Simulation summary

Crystal & Symmetry & System & Theory & Volume per atom [Å³/atom] & experiment \\
\hline
HfZrSnSe6 & R-3 & R-3 order with 0% unlike pairs & r²SCAN+D3(BJ) & 25.9 & - \\
post-perovskite magnesium metagermanate & Cmcm, no. 63 & under 4 GPa pressure & GGA-PBEsol & 9.0 & MgGeO3 (C2/c) at ambient pressure: volume 10.88 Å³/atom (293 K, diffraction) \\
AlCuNi & Imma, no. 74 & under 4.5 GPa pressure & GGA-PBEsol & 11.9 & - \\
InGa2Se4 & P-42m & - & PET-OMat-S (machine-learned potential) & 29.3 & - \\
Hf$_5$Sb$_4$ & I4/m, no. 87 & - & MACE-MPA-0 (machine-learned potential) & 25.2 & - \\
ordered Al$_{0.5}$Ga$_{0.5}$N & P3m1, no. 156 & under 3 GPa pressure & GGA-PBEsol & 10.8 & - \\
B$_2$GaInP$_4$ & C2, no. 5 & atomic ordering with Amm2 symmetry & r²SCAN & 16.8 & - \\
B$_4$Ga$_2$N$_5$P & P3m1, no. 156 & - & rVV10 & 11.7 & - \\
MoP$_2$Sb$_2$W & Cm, no. 8 & (001) plane strained biaxially by +1.2% & r²SCAN & 18.2 & - \\
Co9Cu5 & Amm2 & +2.4% biaxial strain in the (001) plane & MEAM (force field) & 11.8 & - \\
ordered Hf$_2$Te$_{0.5}$S$_{0.5}$ & P-6m2, no. 187 & P-6m2 configuration, 0% heteroatomic pairs & r²SCAN & 21.4 & - \\
Co$_2$MnTa & P4/mmm, no. 123 & spin spiral with a rotation angle of 120° & LDA & 11.5 & - \\
CCr$_3$ & Pnma, no. 62 & - & GGA-PBEsol & 9.4 & - \\
Au$_5$Nb$_3$ & P4/mmm, no. 123 & - & GGA-PBEsol & 17.2 & - \\
BaBiCdF & P4/nmm, no. 129 & - & GGA-PBEsol & 26.0 & - \\
MoSeTe & Pm, no. 6 & (001) plane strained biaxially by -1.5% & rev-vdW-DF2 & 23.1 & - \\
Al$_3$MnSn$_2$Y$_3$ & P-62m, no. 189 & - & r²SCAN & 22.0 & - \\
Ti4MoSi3 & Cmmm & at 4 GPa & GGA-PBEsol & 14.1 & - \\
FeRh$_4$ & R-3m, no. 166 & under 12 GPa pressure & GGA-PBEsol & 12.6 & - \\
Zr4NO & P-421m & - & MACE-MPA-0 (machine-learned potential) & 16.3 & - \\
Al$_2$B$_6$Cr$_6$Ga & C2/m, no. 12 & (100) plane strained biaxially by +2% & r²SCAN & 9.6 & - \\
NiTi$_8$ & I4/mmm, no. 139 & - & r²SCAN & 16.2 & - \\
Ag2CdSiSTe3 & Cm & Cm order with 50% unlike pairs & HSE & 29.4 & - \\
BaAlBO3F2 & P63/m & at 12 GPa & PET-OMAD-S (machine-learned potential) & 10.6 & BaAlBO3F2 (P63/m) at ambient pressure: volume 12.12 Å³/atom (diffraction) \\